crystal & symmetry & system & theory & remark & result & experiment \\
\hline
La$_6$Al$_3$GaGe$_2$ & C2 & - & DFT-PBEsol & - & formation energy per atom -0.59 eV/atom & - \\
K$_2$H$_6$SiO$_6$ & R$\bar{3}$ & - & DFT (r2SCAN) & - & theoretical electronic band gap 5.76 eV & - \\
NaLiAu$_2$F$_8$ & C2/m & under biaxial strain of +1.2% in the (001) plane & evGW@r2SCAN & - & theoretical electronic band gap 8.06 eV & - \\
HgGaAlS$_3$Se & P1 & under biaxial strain of -3% in the (010) plane & DFT-PBEsol & - & average volume per atom 22.1 A^3/atom & - \\
Nb$_4$Se$_3$S & P$\bar{6}$m2 & under 15 GPa pressure & DFT (r2SCAN) & - & relative volume change -7.926 % & - \\
anti-CdI2-type dititanium monoxide & P$\bar{3}$m1 & - & r2SCAN+D3(BJ)-ATM & - & average volume per atom 12.0 A^3/atom & - \\
fluorite cadmium(II) fluoride & - & - & PET-MAD-S 1.6 (machine-learned potential) & - & formation energy per atom -2.52 eV/atom & formation enthalpy -700.4 kJ/mol, or -2.42 eV/atom (C1 (fluorite), 298.15 K) \\
MgPt$_4$PdSb & P4/mmm & - & DFT (r2SCAN) & - & average volume per atom 16.9 A^3/atom & - \\
WZr3Si3Ge & Pm & - & DFT-PBEsol & without LO-TO splitting & highest-frequency Γ mode without LO–TO splitting 431 1/cm & - \\
B$_5$N$_3$AsP & Amm2 & - & TPSS & - & theoretical electronic band gap 0.00 eV & - \\
ε-Fe2N-type tungsten semicarbide & - & - & WC & doubtful: it includes the strain energy of another functional's geometry & formation energy per atom -0.07 eV/atom & W2C (β): formation enthalpy -26 kJ/mol (single crystal) \\
Ba$_2$CaSrTaNbO$_9$ & P3m1 & - & AM05 & - & average volume per atom 15.3 A^3/atom & - \\
BAl$_3$N$_2$As$_2$ & Cm & - & HSEsol & - & theoretical electronic band gap 0.53 eV & - \\
MnSTe & F-43m & - & LAK & doubtful: so small a gap may close between the k-points & theoretical electronic band gap 0.09 eV & - \\
chalcostibite copper antimony disulphide & - & uniaxially strained by +0.5% along [001] & DFT (r2SCAN) & without LO-TO splitting & highest-frequency Γ mode without LO–TO splitting 340 1/cm & CuSbS2 (orthorhombic chalcostibite, Pnma): highest zone-centre phonon 332 cm⁻¹ (film, Raman spectroscopy) \\
Zn$_4$S$_3$Se & Pmm2 & - & hybrid DFT (HSE06) & - & theoretical electronic band gap 2.97 eV & - \\
Mg$_2$NaAlTe$_4$ & I$\bar{4}$2m & - & DFT (r2SCAN) & - & formation energy per atom -0.93 eV/atom & - \\
NbRh$_2$Al$_3$ & P4/mmm & under biaxial strain of +2% in the (001) plane & DFT (r2SCAN) & - & lattice constant a 3.008 Å; length of lattice vector c 9.703 Å; calculated density 7.182 g/cm3; average nearest-neighbor distance 2.625 Å; minimum distance from Al to its nearest neighbors 2.574 Å; distance from aluminum to the furthest atom in its first coordination sphere 3.008 Å & - \\
ScZnAlO$_4$ & Imma & - & DFT (r2SCAN) & without LO-TO splitting & highest-frequency Γ mode without LO–TO splitting 696 1/cm & - \\
titanium(II) selenide & Pnma & - & r2SCAN+D3(BJ)-ATM+SOC & - & near-Fermi-level density of states (DOS, window half-width ≈ 0.4 eV) 0.559 states/eV per atom & - \\
Sn2SiGe3 & Cm & - & r2SCAN+SOC & - & formation energy per atom 0.06 eV/atom & - \\
MgPtP & P$\bar{6}$m2 & - & DFT-PBEsol & - & average volume per atom 16.7 A^3/atom & - \\
Cd$_4$Zn$_3$S$_5$Te$_2$ & R3m & under biaxial strain of -0.5% in the (0001) plane & r2SCAN+rVV10 & - & average volume per atom 24.8 A^3/atom & - \\
LaPd$_4$Ag$_2$ & I4/mmm & - & HSEsol+SOC & - & theoretical electronic band gap 0.00 eV & - \\
ScZn3GaO6 & R3m & - & HLE17 & - & theoretical electronic band gap 3.04 eV & - \\
Sc2InAl3N6 & P3m1 & - & N12 & - & average electron effective mass 0.52 mₑ & - \\
Zr6PtZn & Pm-3 & - & HISS & - & average volume per atom 20.5 A^3/atom & - \\
Mg$_2$ZnCdO$_4$ & I$\bar{4}$ & - & hybrid DFT (HSE06) & - & theoretical electronic band gap 3.12 eV & - \\
Cs$_2$PdBr$_3$Cl & Amm2 & - & PET-MAD-S 1.6+D3(BJ) (machine-learned potential) & without LO-TO splitting & highest-frequency Γ mode without LO–TO splitting 291 1/cm & - \\
Ta$_2$HfW$_5$ & P$\bar{4}$m2 & - & revTPSS & - & near-Fermi-level density of states (DOS, window half-width ≈ 0.2 eV) 0.714 states/eV per atom & - \\
NbIr$_2$Al & Fm$\bar{3}$m & - & vdW-DF3-opt1 & without LO-TO splitting & highest-frequency Γ mode without LO–TO splitting 266 1/cm & - \\
KNa$_2$BP$_2$ & I4/mmm & - & DFT (r2SCAN) & - & average volume per atom 25.6 A^3/atom & - \\